compound & symmetry & case & expt. & method & remark & result \\
\hline
wurtzite MgO & P63mc & (10-10) surface, 8.6 Å film & - & PBE & - & mean distance to the closest neighbouring atom 1.930 angstrom; geometric slab thickness excluding atomic radii 6.539 angstrom; minimum atomic pair distance r_min 1.890 angstrom \\
(10-10)-oriented HfZr2CN2 surface & P-3m1 & d_slab = 11.2 Å & - & r²SCAN & - & electronic DOS in a window of about ±0.2 eV centered on the Fermi energy 0.282 states/eV per atom \\
In2PAs & Cm & - & - & PBEsol & doubtful: the gap is so narrow that the bands may be crossed or inverted & theoretical bandgap 0.10 eV \\
Sn4S4Te3Se & P3m1 & two-dimensional crystal, thickness 1 layer & - & PBEsol+D3 & doubtful & WF 4.96 eV \\
Pd4Ni2Si3 & Amm2 & - & - & PBEsol & without LO-TO splitting & highest optical phonon frequency at Γ 388 cm⁻¹ \\
Sn2Si3Ge3C2 & P3m1 & - & - & PBE & - & volume 19.7 Å³ per atom \\
PtPdGe2 & Pmc21 & - & - & AM05 & - & electronic DOS in a window of about ±0.2 eV centered on the Fermi energy 0.243 states/eV per atom \\
Sn2SSe3 & P21/m & - & - & PET-OMat-S+D3(BJ) (machine-learned potential) & - & VRH shear modulus G 19.01 GPa; Hill Young's modulus E_H 48.75 GPa; polycrystalline Poisson's ratio ν (Hill average) 0.282 \\
ZrTiSi4 & Amm2 & neutral Si vacancy (site 3 of 4), 30-atom cell & - & r²SCAN & - & mean outward displacement of first-shell atoms from the defect site -0.008 angstrom; greatest distance moved by any host atom 0.061 angstrom \\
TiSnS3Se & P3m1 & Se-site Te (Te_Se), sublattice concentration 1/4 & - & PBE+D3(BJ) & - & ΔE_sub 0.45 eV \\
WSSe & P-3m1 & two-dimensional crystal, thickness 1 layer & WSSe (alloy, P63/mmc): optical gap 1.77 eV (1 layer, micro-photoluminescence peak) & RPBE & - & theoretical direct band gap 1.812 eV \\
K3As & P63/mmc & Si substituting for As, 1 in 6 & - & HSE06 & doubtful & net spin magnetisation per cell 1.001 μ_B \\
(010)-oriented SnSiO4 surface & Cmmm & d_slab = 12.9 Å & - & PBE & - & theoretical bandgap 1.44 eV \\
Sc8AlGaN10 & R-3m & - & - & HSEsol & - & theoretical bandgap 1.03 eV \\
hexagonal Laves phase Be2Mo & - & neutral Mo-site vacancy (V_Mo), supercell of 36 atoms & - & PBEsol & doubtful: the result may have an error that comes from the set-up or the analysis & mean outward displacement of first-shell atoms from the defect site 0.023 angstrom \\
(001)-oriented B20 manganese monosilicide surface & - & d_slab = 6.7 Å & - & PBEsol & - & WF 4.39 eV \\
(11-20)-oriented Cd2SSe surface & R-3m & d_slab = 4.0 Å & - & PBE & - & ionization energy 5.36 eV \\
Ta3Ge2Si4 & C222 & - & - & PET-OMat-S (machine-learned potential) & - & lowest optical-branch frequency at the BZ center (negative for an imaginary mode) 97.54 cm⁻¹ \\
HfZrSi2 & P21/c & - & - & PET-OMat-S (machine-learned potential) & - & volume 17.4 Å³ per atom \\
wurtzite CdS & P63mc & (10-10) surface, 14.3 Å film & - & LDA & doubtful: it includes the strain energy of another functional's geometry & surface energy σ 0.47 J/m2 \\
Al6InGeP6As2 & P1 & middle pair & - & RPBE & doubtful: it includes the strain energy of another functional's geometry & E(pair) − E(isolated defects) -0.010 eV \\
EuLuV2Se8 & I-4m2 & - & - & PBEsol & - & largest single-site spin moment (m_max) 6.351 μ_B; EuVSe4–LuVSe4 mixing energy (I41/amd endmembers as reference) 5.823 meV/atom \\
CdHgSSe & R3m & - & - & Stillinger-Weber (force field) & - & volume 26.4 Å³ per atom \\
Ga3AlN3P & P3m1 & neutral N vacancy (site 3 of 3), 32-atom cell, from the pure elements & - & PBEsol & - & energy of formation 2.89 eV \\